Calculated properties

According to PET-MAD-S 1.6 (machine-learned potential), Al2GeGa5 (P3m1) (remark: without LO-TO splitting) has a highest Γ-point phonon frequency of 314 cm-1.
According to r²SCAN, CaHgOS (P6<sub>3</sub>mc) ((0001) biaxial strain, ε = -1.6%) has a unit-cell parameter a of 3.790 angstrom, a unit-cell edge length c of 12.55 angstrom, a crystallographic density D<sub>x</sub> of 6.143 g/cc, a mean distance to the closest neighbouring atom of 2.298 angstrom, a min. S–1NN distance of 2.592 angstrom and a longest center-to-vertex distance in the S coordination polyhedron of 2.592 angstrom.
At the GGA-PBEsol level, La<sub>2</sub>ScAlO<sub>6</sub> (R-3) (under uniaxial strain of +0.5% in the [1-100] direction) (remark: doubtful) shows an electron effective mass of 2.36 m_0.
According to GGA-PBEsol, BaI<sub>2</sub> (Pnma) has a cell volume per atom of 40.3 A^3/atom. As measured, it has a volume of 42.18 Å³/atom (diffraction).
At the GGA-PBE level, a freestanding sheet of ordered HfSe<sub>1.5</sub>S<sub>0.5</sub> (uniaxial strain of +1.6% parallel to the shortest primitive vector) shows a hole effective mass m<sub>h</sub>* harmonically averaged over directions of 0.204 m_0, an elastic strain energy of 2.111 meV atom⁻¹ and a uniaxial membrane stress (negative in compression) of 1.073 N/m.
At the PBE+D3(BJ) level, Nb2S2TeSe (R3m) (+1.5% biaxial strain in the (0001) plane, other dimensions held) shows a mean distance to the closest neighbouring atom of 2.550 angstrom, a min. Se–1NN distance of 2.628 angstrom and a longest center-to-vertex distance in the Se coordination polyhedron of 2.631 angstrom.
At the GGA-PBEsol level, wurtzite InN ((11-20) biaxial strain, ε = -1%) shows an out-of-plane strain ε<sub>⊥</sub> for the (11-20) orientation of 0.947 %.
At the GGA-PBEsol level, TaSbS<sub>5</sub> (P2/m) shows an E<sub>form</sub> of -0.22 eV per atom.
At the optB88-vdW level, WPI (P-6m2) shows a cell volume per atom of 21.7 A^3/atom.
At the PET-OMat-S (machine-learned potential) level, HfWN<sub>2</sub> (P-6) (remark: without LO-TO splitting) shows a highest Γ-point phonon frequency of 676 cm-1.
At the GGA-PBEsol level, ordered Hg<sub>0.5</sub>Zn<sub>0.5</sub>S (R3m) ((11-20) biaxial strain, ε = -1.6%) shows a calculated E<sub>gap</sub> of 0.37 eV.
According to SevenNet-0 (machine-learned potential), RuCuAl2 (P4/mmm) has a minimum optical phonon frequency ω<sub>min</sub> at the Γ point (imaginary modes negative) of 97.01 cm-1.